Simulation summary

Crystal, Symmetry, System, Theory, Remark, Static relative permittivity, experiment
K2Li2TiSe4, "C222, No. 21", -, r2SCAN, -, 11, -
LuAg2GaS4, I-4, -, PBEsol, -, 9, -
GeGa2O4, "Ama2, No. 40", (010) plane strained biaxially by -2%, r2SCAN, -, 10, -
AlNbO4 (aluminum niobate), "F-43m, No. 216", -, PBEsol, -, 4, "AlNbO4 (C2/m): static permittivity = 12 (ceramic, at microwave frequency)"
CdZn4S4Se, I-4m2, -, PBEsol, -, 10, -
Rb2CaThO4, "P2/m, No. 10", "(010) in-plane biaxial strain of +3.6%, no out-of-plane cell relaxation", r2SCAN, -, 18, -
YAgTe2, P-421m, -, r2SCAN, doubtful, 18, -
Cs3RbPd2Te4, "C2, No. 5", at 1 GPa, PBEsol, doubtful, 10, -
BeZn2Te3, "Cc, No. 9", -, PBEsol, -, 11, -
Rb2AuCuSe2, C2/m, "+2% uniaxial strain along [001], other dimensions held", r2SCAN, -, 7, -
wolframite-type scandium tantalate, -, "ε = -3% along [010], all other strain components zero", PBEsol, -, 23, -
LiLuTe2, "P3m1, No. 156", -, PBEsol, -, 14, -
CdMgSSe, "R3m, No. 160", (0001) plane strained biaxially by -1.5%, PBEsol, doubtful, 8, -
SiGe5O12, P1, -, r2SCAN, -, 6, -
SrNb2O6, C2/m, -, r2SCAN+D3(BJ)-ATM, -, 14, "SrNb2O6 (P21/c): static permittivity = 28 (polycrystal, 92% dense, 295 K, dielectric spectroscopy)"
YTlSSe, P-6m2, -1.2% uniaxial strain along [0001], PBEsol, -, 21, -